crystal & space group & case & method & remark & result & observed \\
\hline
ScGe2SbTe5 & P3m1 & +2.25% shear strain between [11-20] and [0001] & rev-vdW-DF2 & - & hole mass (harmonic mean over directions) 0.133 m_e; energy relative to the unstrained cell 1.496 meV/atom; shear stress 0.720 GPa & - \\
Ti$_2$Sn & P6$_3$/mmc, no. 194 & - & DFT-PBE & - & density 6.457 g/cm³; mean distance to the nearest neighbour 2.769 Å; lattice constant a 4.752 Å; lattice constant c 5.641 Å; mean distance from the Sn site to its 11 nearest neighbours 2.943 Å & a = 4.65 Å (hP6) \\
Be$_2$ZnH$_6$ & C222, no. 21 & - & PET-MAD-S 1.6 (machine-learned potential) & - & volume 10.3 Å³/atom & - \\
rock-salt LaSb & Fm-3m & -2% biaxial strain in the (001) plane & DFT-PBEsol & - & calculated band gap 0.00 eV & unstrained LaSb (NaCl type, Fm-3m): band gap = 0 eV (a metal, no gap) \\
Ba$_2$RuTaO$_6$ & P4/mmm, no. 123 & - & HSEsol & - & largest spin moment on one atom 0.794 μB & - \\
HfWO$_5$ & C2, no. 5 & - & MACE-MPA-0 (machine-learned potential) & - & lowest optical phonon at the zone centre (negative if imaginary) 71.98 cm⁻¹ & - \\
orthorhombic BaF$_2$ & - & - & HSE06@PBE & - & calculated smallest direct gap 9.012 eV & BaF2 (fluorite, Fm-3m): smallest direct gap = 11.0 eV (single crystal, Γ15-Γ1 interband transition, above exciton peak, reflection spectra) \\
ordered Ge$_{0.625}$Si$_{0.375}$ & R3m, no. 160 & under uniaxial strain of +0.75% in the [0001] direction & DFT (LDA) & - & volume 21.7 Å³/atom & - \\
PbSb$_4$Te$_7$ & P-3m1, no. 164 & - & HSE03 & doubtful: the step to a band edge, which was taken from another method's bands, may not hold here & calculated smallest direct gap 0.200 eV & - \\
ε-Ti$_2$N & P4$_2$/mnm, no. 136 & biaxially strained by -1.6% in the (001) plane & GFN1-xTB (tight binding) & - & volume 12.1 Å³/atom & unstrained Ti2N (P42/mnm): volume = 12.37 Å³/atom (diffraction) \\
LaNiIn$_2$ & Cmmm, no. 65 & - & r²SCAN+rVV10 & - & density of states within about 0.2 eV of the Fermi level 0.624 states/eV per atom & - \\
stannite-type Cu$_2$ZnSnSe$_4$ & - & under uniaxial strain of -0.8% in the [100] direction & PET-MAD-S 1.6+D3(BJ) (machine-learned potential) & - & energy relative to the unstrained cell 0.156 meV/atom; uniaxial stress, positive in tension -0.289 GPa & - \\